DFT results

According to PBE, CrB-type NbB(001) surface (slab thickness = 9.5 Å) has a surface energy of 3.22 J/m2.
At the SevenNet-l3i5 (machine-learned potential) level, Pt2Mo-type MoNi2(001) surface (Immm) (slab thickness = 7.6 Å) shows a surface energy of 2.74 J/m2.
At the PBEsol level, MoPtNi(100) surface (Imm2) (slab thickness = 6.7 Å) shows a work function φ of 4.82 eV.
According to LDA, C substituting for N in Ga2NP (P-4m2) (1 in 8) has a calculated HOMO-LUMO gap of 0.000 eV.
At the PBE level, KYC4 (C2/m) (remark: without LO-TO splitting) shows a highest optical phonon frequency at Γ of 1863 cm⁻¹.
At the PBEsol level, hcp Ag(0001) surface (slab thickness = 9.5 Å) shows a density of states N(E) averaged over approximately E_F ± 0.2 eV of 0.305 states/eV per atom.
According to HSE06@PBE, SnGe2N4 (P21/m) has a calculated VBM–CBM gap of 2.51 eV.
At the MACE-MPA-0 (machine-learned potential) level, ilmenite-type LiTaO3 (R-3) shows a polycrystalline shear modulus in the Voigt-Reuss-Hill approximation of 37.81 GPa, a Hill-averaged Young's modulus of 98.29 GPa, an elastic stiffness c11 of 205.6 GPa, an elastic stiffness c12 of 85.66 GPa, an elastic stiffness c13 of 18.49 GPa and an elastic stiffness c33 of 125.8 GPa. When LiTaO3 (R3c) is measured, the Young's modulus is 200 GPa (approximate value). When LiTaO3 (trigonal, R3c) is measured, the shear modulus is 92.02 GPa (298 K, Hill average of measured adiabatic single-crystal elastic constants).
At the HSE06@PBE level, ordered In0.5Ga0.5P(11-20) surface (P3m1) (slab thickness = 8.1 Å) shows a calculated smallest direct gap of 2.329 eV. In experiments on bulk In0.5Ga0.5P (alloy, F-43m), the band gap is 1.9 eV (298 K, direct, random alloy (disordered Ga/In)).
At the PBEsol level, Ga4Al2Sb3As3(010) surface (Cm) (slab thickness = 18.8 Å) shows an EA of 4.42 eV.
At the PET-OMAD-S (machine-learned potential) level, Hf3CN2 (I4/mmm) (remark: without LO-TO splitting) shows a highest optical phonon frequency at Γ of 600 cm⁻¹.
According to PBE, LuN (Fm-3m) has a volume per atom of 13.3 A^3/atom. In experiments on it, the volume is 13.53 Å³/atom (diffraction).
At the SevenNet-0 (machine-learned potential) level, La2Ni5Cu5 (Amm2) shows an enthalpy of formation of -0.25 eV per atom.
According to PBE, C substituting for N (site 7 of 8) in YSc5In2N8 (R3m) (1 in 24) (remark: doubtful) has a total spin moment per cell of 0.341 μB and a largest single-site spin moment (m_max) of 0.059 μB.
At the r2SCAN level, CsK3Na4Se4 (P-43m) shows a hole effective mass m_h* harmonically averaged over directions of 3.376 m0 and a frequency of the highest optical mode at Γ in the computed cell of 173.7 cm⁻¹.
At the PBE+D3(BJ) level, a neutral Se vacancy (VSe) (site 1 of 3) in ordered WS0.5Se1.5 (P-6m2) (36-atom simulation cell, with respect to the elemental phases) shows a formation energy E_f of 3.00 eV.